## CsKCd2As2 [P-3m1]
TASK results
m_h* (harmonic average over directions): 0.112 mₑ

## MoAs2 [P63/mmc], on the lattice of CrAs2
HSE12s results
D(E) averaged from about 0.2 eV below to about 0.2 eV above E_F: 0.048 states/eV per atom

## Li2Hg2PSb [R3m]
DFT-PBEsol results
remark: without LO-TO splitting
ω_max(Γ): 301 cm-1

## orthorhombic CuGeO3 [Pmma]
HSE06+D3(BJ) results
remark: not the ground state
mean atomic volume: 11.8 Å^3/atom
experiment: volume = 11.95 Å³/atom (diffraction)

## TiPt5 [Cmmm]
BEEF-vdW results
mean atomic volume: 15.7 Å^3/atom

## Na2LiAc3Sb3H3 [R32]
DFT-PBEsol results
longitudinal acoustic velocity (polycrystalline average): 3.771 km/s
v_t (polycrystal): 2.216 km/s
θ_D^el: 261.3 K

## ScSbS [P4/nmm]
SOGGA results
formation enthalpy: -1.27 eV atom⁻¹

## BaAgSO [Pmmm]
DFT-PBEsol results
D(E) averaged from about 0.4 eV below to about 0.4 eV above E_F: 0.428 states/eV per atom
highest Gamma-point phonon wavenumber of the calculated cell: 404.2 cm-1

## CuHg2GaS4 [I-4]
DFT-PBEsol results
K_0: 72 GPa

## ScGe2BiSe5 [P3m1]
DFT (LDA) results
calculated VBM–CBM gap: 0.00 eV

## PbHgSeTe [P-6m2], fixed SnHgSeTe cell
DFT-HSE06 results
calculated VBM–CBM gap: 0.00 eV

## hafnium germanate (HfGeO4) [I41/amd]
DFT-HSE06 results
mean atomic volume: 11.5 Å^3/atom
experiment: HfGeO4 (I41/a): volume = 10.34 Å³/atom (diffraction)

## Mg4ZnO5 [R-3m], +0.8% equibiaxial strain in (0001)
DFT-HSE06 results
calculated VBM–CBM gap: 5.23 eV

## zincblende gallium(III) nitride [F-43m], +2.4% equibiaxial strain in (110)
r2SCAN+D4 results
remark: without LO-TO splitting
ω_max(Γ): 534 cm-1
experiment: unstrained GaN (F-43m): highest zone-centre phonon = 552 cm⁻¹

## Cr3Si-type Nb3Rh, +1.5% equibiaxial strain in (001)
PET-MAD-S 1.6 (machine-learned potential) results
remark: without LO-TO splitting
ω_max(Γ): 289 cm-1

## orthorhombic Ti3Sn
DFT-HSE06 results
mean atomic volume: 17.6 Å^3/atom

## HfZrSiGeO8 [I-4m2]
DFT-PBEsol results
K_0: 216 GPa

## SrSiF6 [R-3]
DFT-PBEsol results
remark: doubtful: it relaxed to a cell whose proportions differ from the given one's by over 8%
calculated VBM–CBM gap: 7.38 eV

## Sc9Hf2Zr [Immm], -2.25% uniaxial strain along [010], other dimensions held
DFT-r2SCAN results
wavenumber of the lowest-lying optical phonon at the Brillouin zone centre (negative if imaginary): 73.60 cm-1

## TiSi3C4 [Pmm2], (001)-plane biaxial strain: +1%, cell clamped out of plane
DFT-r2SCAN results
static dielectric constant κ: 13.9

## CaAlLaGa [F-43m]
PBEsol+D3 results
remark: without LO-TO splitting
ω_max(Γ): 221 cm-1

## Rb3TlCl4 [I4/mmm], +3% equibiaxial strain in (100)
DFT-HSE06 results
calculated minimum direct band gap: 4.826 eV

## BaCo2Sb2 [I4/mmm], on the lattice of BaRh2Sb2
PBEsol+SOC results
D(E) averaged from about 0.2 eV below to about 0.2 eV above E_F: 0.788 states/eV per atom
largest atomic spin magnetic moment: 0.536 Bohr magnetons
largest magnitude of the atomic orbital moment μ_L: 0.035 Bohr magnetons

## MgLa2GeO6 [R-3]
DFT-PBEsol results
remark: without LO-TO splitting
ω_max(Γ): 706 cm-1

## HfZrB4 [Pmma], 2 + 2 superlattice
DFT-HSE06 results
calculated VBM–CBM gap: 0.00 eV

## cubic aluminium arsenide, [001], [110] shear strain component = +1.2%
DFT-HSE06 results
calculated VBM–CBM gap: 2.07 eV
experiment: unstrained AlAs (F-43m): band gap = 2.16 eV (approximate)

## CsTlI2 [R3m]
DFT-r2SCAN results
mean atomic volume: 50.7 Å^3/atom

## Cd4Zn2Se2Te3S [P1], -1% biaxial strain in the (100) plane
DFT-r2SCAN results
remark: without LO-TO splitting
ω_max(Γ): 286 cm-1

## Rb2CuBr3Cl [Amm2], on the lattice of Rb2AgBr3Cl
DFT (LDA) results
net spin moment: 0.00 μB/atom

## SnHg5Se5Te [P3m1]
DFT-HSE06 results
calculated VBM–CBM gap: 0.00 eV

## NbZr2TiN2 [Amm2], on the lattice of HfZr2TiN2
DFT-HSE06 results
calculated VBM–CBM gap: 0.00 eV

## CdAl2Te4 [P-42m]
DFT-PBEsol results
long-wavelength index of refraction (isotropic average): 2.911